First-principles data

According to PBEsol, Rb3SbTe3 in R3m has a volume of 41.3 Å³ per atom.
According to MACE-MPA-0 (machine-learned potential), Pt2Mo-type VNi2 in Immm (+1.6% biaxial strain in the (010) plane) has a volume of 11.7 Å³ per atom. When unstrained VNi2 (Immm) is measured, the volume is 11.57 Å³/atom (diffraction).
At the HSE06 level, Cu2HgGeS2Te2 in C2, no. 5 (-1% biaxial strain in the (010) plane) shows a volume of 24.0 Å³ per atom.
At the EAM (force field) level, the Pt-Ag compound Pt5Ag3 in Cmmm, no. 65 shows a volume of 15.2 Å³ per atom.
At the r2SCAN level, HfTiZr6Pd4 in I4mm shows a volume of 19.4 Å³ per atom.
At the HSE06+D3(BJ) level, ICl in P2_1/c, no. 14 shows a volume of 33.2 Å³ per atom. Measurements on it find a volume of 35.72 Å³/atom (diffraction).
At the r2SCAN+SOC level, LaAu2Si2 in I4/mmm shows a volume of 19.5 Å³ per atom. As measured, it has a volume of 19.15 Å³/atom (diffraction).
At the r2SCAN level, BiTaO4 in P-1 shows a volume of 13.6 Å³ per atom. Experiment gives BiTaO4 (Pnna) a volume of 13.72 Å³/atom (diffraction).
At the rVV10 level, Hf2SSe3 in P-3m1 shows a volume of 25.1 Å³ per atom.
At the PBEsol level, MgCd3SeTe3 in Pmm2, no. 25 (-2% uniaxial strain along [010]) shows a volume of 32.0 Å³ per atom.
According to HSE06, In5N2P2As in R3m, no. 160 (+1.6% biaxial strain in the (0001) plane) has a volume of 22.3 Å³ per atom.
According to r2SCAN, the Ta-Ag-Pt-Pd compound TaAgPtPd in I-4m2, no. 119 has a volume of 15.8 Å³ per atom.
At the r2SCAN level, RhSn2 in I4/mcm shows a volume of 19.7 Å³ per atom. In the lab, RhSn2 (I4/mcm) shows a volume of 19.25 Å³/atom (diffraction).
According to PBEsol, Al4P3As in R3m (at 4 GPa) has a volume of 20.1 Å³ per atom.
According to HSE06, the Ca-Mg-Ga compound Ca2MgGa3 in R-3m, no. 166 has a volume of 22.3 Å³ per atom.
At the MACE-MPA-0 (machine-learned potential) level, the Ba-Pt compound BaPt3 in R-3m, no. 166 (-1.5% uniaxial strain along [11-20]) shows a volume of 24.9 Å³ per atom.
According to HSE06, La2Co4Bi3As in Amm2 (remark: doubtful: the cell isn't fully relaxed) has a volume of 22.7 Å³ per atom.
At the r2SCAN level, ordered In0.4Ga0.6N in Imm2, no. 44 shows a volume of 12.9 Å³ per atom.
At the r2SCAN level, ScZrTe (scandium zirconium telluride) in P4/nmm, no. 129 shows a volume of 22.8 Å³ per atom.
According to mBEEF, Ni2CuIn3 in P-3m1 has a volume of 15.5 Å³ per atom.
According to r2SCAN+rVV10, the V-Ni compound V3Ni2 in I4/mmm, no. 139 (+1% uniaxial strain along [001]) has a volume of 11.9 Å³ per atom.
At the r2SCAN+D3(BJ) level, N2S3O in Cc, no. 9 (at 4 GPa) shows a volume of 15.3 Å³ per atom.
According to r2SCAN+D3(BJ)-ATM, Rb2AgRhH6 (rubidium silver rhodium hydride) in P-3m1, no. 164 has a volume of 15.9 Å³ per atom.
According to PBEsol+D3(BJ), AlGaP2 in Pmn21 has a volume of 21.1 Å³ per atom.
At the rev-vdW-DF2 level, Cu2HgPbTe4 (copper mercury lead telluride) in I-42m, no. 121 shows a volume of 31.4 Å³ per atom.
According to r2SCAN, Ag2TiSe3 (silver titanium selenide) in Imm2, no. 44 has a volume of 26.0 Å³ per atom.
At the r2SCAN+SOC level, Ga2AlN2As in P3m1 shows a volume of 14.3 Å³ per atom.
According to r2SCAN, Li2NbSbO6 in R-3, no. 148 has a volume of 10.5 Å³ per atom.
At the PET-MAD-S 1.6 (machine-learned potential) level, AlGaSb2 in P3m1 (3 + 3 superlattice) shows a volume of 29.2 Å³ per atom.
At the PBEsol level, the Li-Zr compound LiZr3 in Cmcm, no. 63 shows a volume of 21.0 Å³ per atom.
According to HSEsol, Cu2Ga2SeS3 in C2, no. 5 has a volume of 19.0 Å³ per atom.
At the PBEsol level, Pb4O2F2IBr in Cmm2 shows a volume of 22.4 Å³ per atom.